DFT results

AuCuSn2 (Imm2), +3% biaxial strain in the (100) plane | r²SCAN | DOS within ~0.2 eV of EF 0.343 states/eV per atom
AlB6P7 (Fmm2) | PBE+D3(BJ) | mass density 2.241 g/cc | average nearest-neighbour interatomic distance 1.872 Å | a-axis lattice constant 6.930 Å | b lattice parameter 23.27 Å | c-axis length 5.674 Å | first-shell ⟨d⟩ at the P site 1.861 Å
NbW2Ge3Si3 (I4mm), +2% biaxial strain in the (100) plane | PET-OMAD-S (machine-learned potential) | V/N 15 Å³/atom
cubic perovskite BaZrO3, +0.75% uniaxial strain along [001] | r²SCAN | electron band mass 0.52 m0
Mg2ScGa3O8 (Cm) | LDA | calculated Eg (direct) 2.394 eV
Cs2LiLaF6 (Fm-3m) | PBEsol | formation enthalpy -3.3 eV atom⁻¹
wurtzite GaP (P63mc), -2% biaxial strain in the (10-10) plane | GFN1-xTB (tight binding) | strain energy 8.342 meV/atom | average in-plane stress (σxx + σyy)/2 (tensile > 0) -3.049 GPa
tetragonal WSi2 (I4/mmm) | LDA | V/N 13 Å³/atom; vs expt.: volume = 13.48 Å³/atom (diffraction)
Ta3SnS8 (Imm2) | LDA | formation enthalpy -1.1 eV atom⁻¹
Mo3Os (Pm-3n), on the lattice of Nb3Os | PBEsol+SOC | DOS within ~0.2 eV of EF 1.228 states/eV per atom
Mg2SnBr6, sheet, -0.8% biaxial strain in its plane | PBE | EA 3.3 eV
InGaO3 (R3c) | r²SCAN | C33 254.3 GPa | C44 71.09 GPa
In2Ga5As7 (P1) | PET-MAD-S 1.6 (machine-learned potential) | modulus of rigidity (Hill average) 35.67 GPa | Hill-averaged Young's modulus 89.16 GPa | Poisson's ratio (Voigt–Reuss–Hill average) 0.250 | calculated Vickers hardness (empirical relation) 5.386 GPa | longitudinal wave speed cL in a polycrystal 4.463 km s⁻¹ | polycrystalline transverse sound velocity 2.577 km s⁻¹
HfSnGe2O8 (Cmm2), +2.25% biaxial strain in the (001) plane | LAK | V/N 11 Å³/atom
Bi2O2S (I4/mmm) | CHGNet 0.3.0 (machine-learned potential) | V/N 18 Å³/atom
Zn6SSe2Te3 (P3m1) | PET-OMat-S (machine-learned potential) | modulus of rigidity (Hill average) 23.60 GPa | Hill-averaged Young's modulus 60.99 GPa | C11 85.22 GPa | C12 32.78 GPa | C13 27.40 GPa | C33 94.60 GPa
CrTi5ZrN7 (I4mm), +1.2% shear strain between [001] and [100] | r²SCAN | magnetic moment 0.2 μB/atom
Mg5ZnS6 (R3) | LDA | formation enthalpy -1.4 eV atom⁻¹
Ba2ZrTiO6 (Pmm2), +2% biaxial strain in the (001) plane | PBE | V/N 15 Å³/atom
BaTiO3 (Pm-3m), on the lattice of PbTiO3 | LDA | average nearest-neighbour interatomic distance 2.102 Å | ⟨d⟩ from the Ba site to its 12 NNs 2.745 Å
YSc2GaN4 (I4/mmm) | PBEsol | electron band mass 0.27 m0
InCrCN (P4/mmm), on the lattice of InTiCN | AM05 | DOS within ~0.2 eV of EF 0.562 states/eV per atom | ⟨vF⟩ 3.437 10⁵ m/s | spin polarization ratio near the Fermi energy 69.05 % | largest atomic spin magnetic moment 2.778 μ_B
Li2S (Pn-3m) | r2SCAN+D3(BJ) | directionally averaged hole effective mass (harmonic mean) 2.590 m0
Ti6VSiC4 (P-6m2), +1% biaxial strain in the (10-10) plane | PBEsol | DOS within ~0.4 eV of EF 0.522 states/eV per atom | spin polarization ratio near the Fermi energy 3.56 % | largest atomic spin magnetic moment 0.599 μ_B | strain energy 2.609 meV/atom | average in-plane stress (σxx + σyy)/2 (tensile > 0) 3.527 GPa
VTaSe4 (Cmmm) | r2SCAN+rVV10 | magnetic moment 0.3 μB/atom
Zn2SeTe (P3m1) | PET-OMat-S+D3(BJ) (machine-learned potential) | formation enthalpy -0.5 eV atom⁻¹
LuTaO4 (P-4m2) | GW (G₀W₀@PBE) (remark: doubtful: the result may have an error that comes from the set-up or the analysis) | calculated electronic band gap 2.2 eV
SnC3O8 (C2) | PBEsol (remark: doubtful) | directionally averaged hole effective mass (harmonic mean) 3.549 m0
Co2NiAgAl4 (Pmmm), -0.5% uniaxial strain along [100] | PBE | magnetic moment 0.1 μB/atom
InGa4BN6 (Cm) | PET-OMAD-S (machine-learned potential) | formation enthalpy -0.4 eV atom⁻¹
SnGeSi2O8 (Imm2), -2% biaxial strain in the (010) plane | PBEsol (remark: doubtful) | strain energy 17.34 meV/atom
KMn3NbO9 (Pmn21) | PBE+U | largest atomic spin magnetic moment 3.350 μ_B